Formula  Symmetry  Case  Theory  Remark  Result  experiment
rs-Ga0.75Sc0.25N with 8.33 cation% Gd  -  stress-free, one quasi-random Ga32Sc12Gd4N48 cell  GGA-PBEsol  not checked against measurements  a 4.379 Å  -
anatase TiO2 with 3 Si for Ti in 8 formula units  -  one quasi-random cell, stress-free, space group P2, the ideal anatase cell's axes a ≤ b  r2SCAN+rVV10  not checked against measurements  lattice constant a 3.668 Å; unit-cell edge length b 3.668 Å; cell length c 9.101 Å; formula unit volume V_fu 30.62 Å^3; largest absolute difference between a cell angle and 90° 0.2 °  -
Al0.67Sc0.33N in the layered hexagonal phase constrained flat, with anion-site O at 6.25% and compensating cation vacancies at 2.08% of cation sites  -  stress-free, one quasi-random Al31Sc16N45O3 cell  GGA-PBEsol  not checked against measurements  a 3.432 Å; c-axis length 4.270 Å  -
anatase TiO2 with 2 In for Ti and 1 O vacancy in 24 formula units  -  lowest arrangement found, stress-free, space group Pmm2, the ideal anatase cell's axes a ≤ b  r2SCAN+rVV10  not checked against measurements  lattice constant a 3.774 Å; unit-cell edge length b 3.793 Å; cell length c 9.755 Å; formula unit volume V_fu 34.91 Å^3  -
rutile TiO2 with 2 Al for Ti and 1 O vacancy in 8 formula units  -  lowest arrangement found, stress-free, space group Cm, the ideal rutile cell's axes a ≤ b  GGA-PBEsol  not checked against measurements; a lower form of the rutile cell exists  lattice constant a 4.549 Å; unit-cell edge length b 4.549 Å; cell length c 2.948 Å; formula unit volume V_fu 30.48 Å^3; largest absolute difference between a cell angle and 90° 1.9 °  -
perovskite compound PbTiO3  -  (001) film at 0% biaxial strain, space group Amm2, pseudocubic axes a ≤ b  r2SCAN+rVV10  not checked against measurements  lattice constant a 3.986 Å; unit-cell edge length b 3.986 Å; cell length c 3.895 Å; formula unit volume V_fu 61.89 Å^3; mean octahedron–anion–octahedron bond angle 167.7 °  -
rs-Ga0.75Sc0.25N with 16.7 cation% Gd  -  stress-free, one quasi-random Ga28Sc12Gd8N48 cell  r²SCAN  not checked against measurements  a 4.529 Å  -
Be-alloyed rock-salt MgO containing 4 Be in place of Mg per 16 formula units  -  one quasi-random cell, (111) film at +1% biaxial strain, space group P1, pseudocubic axes a ≤ b ≤ c  GGA-PBEsol  not checked against measurements; for one orientation of the dopants  lattice constant a 4.187 Å; unit-cell edge length b 4.195 Å; cell length c 4.219 Å; formula unit volume V_fu 18.50 Å^3; largest absolute difference between a cell angle and 90° 2.0 °  -
SnHf  P213, No. 198  -  r²SCAN  the lattice has imaginary phonons at 295 K in one or more functionals  lattice constant a 5.643 Å  a = 5.594 Å (diffraction)
Pca2₁ Hf0.25Zr0.75O2 with 6.25% Ce on the cation sites  -  stress-free, one quasi-random Zr23Hf7Ce2O64 cell  r2SCAN+rVV10  -  a 5.280 Å; cell parameter b 5.078 Å; c-axis length 5.101 Å  -
HfO2 (polar orthorhombic Pca2₁) doped with Al on 18.8% of the cation sublattice and charge-balanced by vacancies on 4.69% of O sites  -  stress-free, one quasi-random Hf26Al6O61 cell  r²SCAN  not checked against measurements; the polar phase is strongly distorted  a 5.239 Å; cell parameter b 4.961 Å; c-axis length 5.037 Å  -
wurtzite Al0.75Sc0.25N with 8.33% Ga on the cation sublattice  -  (0001) film at -3% biaxial strain, one quasi-random Al32Sc12Ga4N48 cell  GGA-PBEsol  not checked against measurements  a 3.132 Å; c-axis length 5.170 Å  -